Computed values

| Crystal | Space group | System | Functional | Remark | Result | lab value |
|---|---|---|---|---|---|---|
| W-Mo-Co-Ni compound W2MoCo2Ni7 | C2/m | - | HSE12s | - | density of states within about 0.4 eV of the Fermi level 0.661 states/eV per atom | - |
| YSn3 | P4/mmm | on the lattice of NpSn3 | LDA | - | density of states within about 0.4 eV of the Fermi level 0.469 states/eV per atom | - |
| strontium rhodium arsenide (SrRhAs) | P213 | - | WC | - | density of states within about 0.4 eV of the Fermi level 0.336 states/eV per atom | - |
| uranium nickel germanide (UNi2Ge2) | I4/mmm | +3% biaxial (100) strain at constant perpendicular cell length | SCAN+rVV10 | - | density of states within about 0.4 eV of the Fermi level 1.745 states/eV per atom; largest spin moment on one atom 2.351 μB | - |
| La-Y-Mn-Sn compound La2YMn4Sn4 | Immm | - | r2SCAN | not the ground state | density of states within about 0.4 eV of the Fermi level 0.701 states/eV per atom; spin polarisation near the Fermi level -63.94 %; largest spin moment on one atom 4.129 μB | - |
| YCo3 | R-3m | +2.4% uniaxial strain along [0001] | r2SCAN | - | density of states within about 0.4 eV of the Fermi level 1.037 states/eV per atom; spin polarisation near the Fermi level -64.86 %; largest spin moment on one atom 1.669 μB | unstrained YCo3 (R-3m): ordered moment = 0.55 μB (single crystal, for Co, polarised neutron diffraction) |
| Ta-Co-Ni-Al compound Ta8Co3NiAl12 | R-3m | - | r2SCAN | - | density of states within about 0.4 eV of the Fermi level 0.698 states/eV per atom | - |
| tungsten niobium oxide (WNbO4) | I41md | - | r2SCAN | - | density of states within about 0.4 eV of the Fermi level 0.320 states/eV per atom | - |
| nickel silver sulfide (Ni2AgS4) | P2/m | 6 GPa | LDA | - | density of states within about 0.4 eV of the Fermi level 0.440 states/eV per atom | - |
| triclinic cupric tungstate | - | uniaxial [001] strain of +2% | PBEsol | - | density of states within about 0.4 eV of the Fermi level 0.360 states/eV per atom; energy relative to the unstrained cell 0.770 meV/atom; uniaxial stress, positive in tension 1.426 GPa | - |
| Ti-Cu-Ni compound Ti5CuNi2 | P4/mmm | - | BEEF-vdW | - | density of states within about 0.4 eV of the Fermi level 1.554 states/eV per atom | - |
| Ni-Ag-Cu-Sn compound NiAg2Cu3Sn6 | P3m1 | - | MVS | - | density of states within about 0.4 eV of the Fermi level 0.341 states/eV per atom | - |
| Pt-Ni compound Pt5Ni | P4/mmm | non-spin-polarized | HISS | - | density of states within about 0.4 eV of the Fermi level 1.034 states/eV per atom | - |
| ruthenium cobalt nickel silicide (RuCoNi2Si8) | R-3m | - | HSE06 | - | density of states within about 0.4 eV of the Fermi level 0.211 states/eV per atom | - |
| PtNiSi2 | Pm | -0.8% biaxial strain in the (001) plane | LAK | - | density of states within about 0.4 eV of the Fermi level 0.277 states/eV per atom | - |
| Nb-Mo-Pt compound Nb6Mo5Pt | Immm | - | r2SCAN | - | density of states within about 0.4 eV of the Fermi level 0.562 states/eV per atom | - |
| molybdenum vanadium platinum telluride (MoVPt2Te8) | P2 | - | rev-vdW-DF2 | - | density of states within about 0.4 eV of the Fermi level 0.479 states/eV per atom; spin polarisation near the Fermi level -1.97 %; largest spin moment on one atom 0.798 μB | - |
| C3 N2 Ti6 | C2/m | - | PBEsol | - | density of states within about 0.4 eV of the Fermi level 0.351 states/eV per atom | - |
| manganese mononitride (MnN) | I4/mmm | biaxially strained by +2% in the (001) plane | PBEsol+SOC | - | density of states within about 0.4 eV of the Fermi level 0.496 states/eV per atom; largest spin moment on one atom 2.981 μB; largest orbital moment on one atom, in size 0.003 μB | unstrained MnN (theta-MnN, tetragonally distorted NaCl type, I4/mmm): ordered moment = 3.3 μB (for Mn, 300 K, neutron powder diffraction) |
| YMn2SnSi | I4mm | +2% uniaxial strain along [110] | PBEsol | - | density of states within about 0.4 eV of the Fermi level 0.574 states/eV per atom; largest spin moment on one atom 2.167 μB; energy relative to the unstrained cell 3.760 meV/atom; uniaxial stress, positive in tension 3.509 GPa | - |
| Ge1 Pd2 Si1 V2 | Pmc21 | in the unit cell of Ta2Pd2GeSi | r2SCAN+D3(BJ)-ATM | - | density of states within about 0.4 eV of the Fermi level 0.733 states/eV per atom; spin polarisation near the Fermi level 20.99 %; largest spin moment on one atom 1.671 μB | - |
| Ti-Mo compound Ti5Mo3 | P4/mmm | - | BEEF-vdW | - | density of states within about 0.4 eV of the Fermi level 1.495 states/eV per atom | - |
| Be4 Hg3 S3 Te4 | R3m | - | r2SCAN | - | density of states within about 0.4 eV of the Fermi level 0.078 states/eV per atom | - |
| Fe-Ir-Zn compound FeIr2Zn | R-3m | UUDD spin arrangement | LDA | doubtful | density of states within about 0.4 eV of the Fermi level 0.865 states/eV per atom; energy relative to the parallel start 24.72 meV per Fe atom | - |